compound & symmetry & case & functional & remark & computed energy gap [eV] & experiment \\
\hline
HgMgSe$_2$ & No. 8 & (0 1 0) slab, 6.4-Å-thick slab & DFT-LDA & - & 1.69 & - \\
Hf$_2$Mg$_3$ & No. 166 & (11$\bar{2}$0) slab, 9.5-Å-thick slab & r²SCAN & - & 0.00 & - \\
SnInPt$_2$Ba & No. 11 & - & SCAN+rVV10 & - & 0.00 & - \\
Au$_3$TlO$_6$ & No. 12 & isolated sheet, 2-layer slab & HSE06+D3 & - & 2.93 & - \\
CoPt3 & R-3m & (11-20) surface, 4.1 Å film & PBEsol+DMFT & - & 0.00 & - \\
MgBaAsF & - & (100)-oriented film, approximately 11 Å thick, indexed in the ordered unit cell, with P on the outermost As sites & GGA-PBEsol & - & 1.40 & - \\
ZnSnSSe & No. 160 & isolated sheet, 3-layer slab & HSE06@PBE & - & 1.62 & - \\
Ag$_8$Y$_3$ & - & (001)-oriented film, ~11 Å thick ({210} of the parent cubic lattice), outermost Ag replaced by Cu & HSE12s & - & 0.00 & - \\
SnCa$_6$SiO$_2$ & No. 225 & - & M06-SX & - & 0.48 & - \\
MgAuSb & F-43m & - & v2-sregTM & - & 0.00 & - \\
Ti$_3$AsSe$_3$ & No. 176 & (0001) slab, 3.5-Å-thick slab & GGA-PBEsol & - & 0.41 & - \\
Pd$_3$Sc$_2$Y & No. 123 & - & HSEsol & - & 0.00 & - \\
Sn$_3$CdTe$_4$ & No. 123 & (1 1 0) slab, 12.4-Å-thick slab & HISS & doubtful & 0.36 & Sn3CdTe4 (rock salt, Fm-3m): optical gap 0.8 eV (film, direct, optical transmittance) \\
Cd$_3$MgSe$_3$Te & No. 156 & (11$\bar{2}$0) slab, 4.4-Å-thick slab & HISS & - & 3.50 & - \\
In$_4$RuLa & No. 51 & (0 0 1) slab, 7.4-Å-thick slab & HSE & - & 0.00 & - \\
Ni$_2$Co & No. 71 & (0 0 1) slab, 11.0-Å-thick slab & GGA-PBEsol & - & 0.00 & - \\
CuCo$_3$ & No. 123 & (1 1 0) slab, 5.2-Å-thick slab & r²SCAN & - & 0.00 & - \\
MoTa$_4$ & No. 87 & (1 0 0) slab, 7.3-Å-thick slab & HSE & - & 0.00 & - \\
MoW$_6$Ta$_5$ & No. 71 & (0 0 1) slab, 20.3-Å-thick slab & HSE & - & 0.00 & - \\
BeCu2I4 & I-42m & (101) surface, 21.0 Å film & HSE & - & 3.82 & - \\
Sr$_4$SbTe$_2$Cl & No. 139 & (1 0 0) slab, 9.8-Å-thick slab & HSE & - & 1.77 & - \\
CuSrGe & No. 109 & (1 1 0) slab, 7.6-Å-thick slab & HSEsol & - & 0.00 & - \\
AgKCsSb & No. 40 & (1 1 0) slab, 5.1-Å-thick slab & HISS & - & 0.67 & - \\
AgPt$_5$Ca$_6$ & No. 65 & - & HSE & - & 0.00 & - \\
CuAgScY & No. 216 & - & HSE & - & 0.00 & - \\
ZnCdO$_2$ & No. 36 & (1 1 0) slab, 9.1-Å-thick slab & r2SCAN+D3(BJ) & doubtful: the cells may differ in a second way, such as a distortion that only some of them made, so their differences needn't come from the stated change & 0.79 & - \\
K$_2$N$_2$Cl & - & (010)-oriented film, approximately 8 Å thick, indexed in the ordered unit cell, with Cs on the outermost K sites & HSE & - & 0.00 & - \\
TlVF$_2$ & No. 166 & (11$\bar{2}$0) slab, 6.5-Å-thick slab & HSE & - & 0.00 & - \\
In$_3$Au$_4$Pd$_2$ & No. 15 & (0 0 1) slab, 7.6-Å-thick slab & HSE & - & 0.00 & - \\
PtSe$_2$ & No. 166 & isolated sheet, 5-layer slab & HSE12s & - & 0.65 & PtSe2 (1T, P-3m1): optical gap 0.75 eV (few layers, 2 layers, 300 K, spectroscopic ellipsometry) \\
Cs3RbNa2As2 & P3m1 & (11-20) surface, 8.1 Å film & MS-B86bl & - & 0.17 & - \\
Sn$_2$BaO$_3$ & No. 15 & (1 1 0) slab, 10.0-Å-thick slab & HISS+SOC & - & 2.01 & - \\